1. KLiTa2O6 in R32: DFT (PBEsol) harmonic mean of the directional hole effective masses 1.937 m₀
2. PtNiTe2 in R3m: r2SCAN+rVV10 density of states N(E) averaged over approximately EF ± 0.2 eV 0.489 states/eV per atom, mean Fermi speed 7.371 10⁵ m/s
3. LaTaP2I2 in R-3m: DFT (r2SCAN) (remark: doubtful: it includes the strain energy of another functional's geometry) formation energy per atom -0.4 eV/atom
4. SRO (SrRuO3) in Imma, +0.75% isotropic strain within the (001) plane: PET-OMat-S (machine-learned potential) volume per atom 13 Å3/atom; vs expt.: unstrained SrRuO3 (Pnma): volume = 12.08 Å³/atom (diffraction)
5. HfZr2Se6 in I4/mmm: MACE-MPA-0 (machine-learned potential) volume per atom 24 Å3/atom
6. cobalt monosilicide (CoSi) in Pmmn: PET-OMat-S (machine-learned potential) volume per atom 11 Å3/atom
7. WMoSSe3 in P3m1, +3% biaxial strain in the (0001) plane: TASK (remark: doubtful: the gap is so narrow that the bands may be inverted) CBM effective mass 0.63 m₀
8. Mg2TiGeSe6 in R3: MACE-MPA-0 (machine-learned potential) volume per atom 23 Å3/atom
9. CrTi2TaC4 in Cmmm, -2% [001] uniaxial strain: DFT (PBE) density of states N(E) averaged over approximately EF ± 0.4 eV 0.311 states/eV per atom, largest atomic spin magnetic moment 1.456 Bohr magnetons, E_strained − E_unstrained 6.453 meV per atom, tension-positive uniaxial stress -9.808 GPa
10. MnPtNi2 in Pmm2, -2% biaxial strain in the (001) plane: DFT (PBEsol) total magnetic moment per atom 1.2 Bohr magnetons per atom
11. Co3GaSnS2 in R-3m: DFT (PBE) (remark: doubtful: it includes the strain energy of another functional's geometry) formation energy per atom -0.3 eV/atom
12. ordered Ga1.5Al0.5O3 in R3, +3% isotropic strain within the (0001) plane: PBE0@PBE calculated minimum vertical band gap 4.733 eV; vs expt.: Ga1.5Al0.5O3 (alloy, monoclinic beta, C2/m): band gap = 5.15 eV (film, XPS energy loss onset)
13. Sr3ZrRuO7 in I4mm: r2SCAN+D3(BJ) formation energy per atom -2.9 eV/atom
14. anatase-type zirconium dioxide, -1.5% isotropic strain within the (001) plane: rigid-ion Morse (force field) E_strained − E_unstrained 9.875 meV per atom, average in-plane stress (tensile positive) -7.455 GPa
15. LuTa3O9 in P21/m, -2.25% biaxial strain in the (100) plane, other dimensions held: PET-OMAD-S (machine-learned potential) E_strained − E_unstrained 11.25 meV per atom, average in-plane stress (tensile positive) -6.888 GPa
16. Ti2GeSi3 in P2/c, +2% biaxial strain in the (001) plane: DFT-LDA density of states N(E) averaged over approximately EF ± 0.4 eV 0.355 states/eV per atom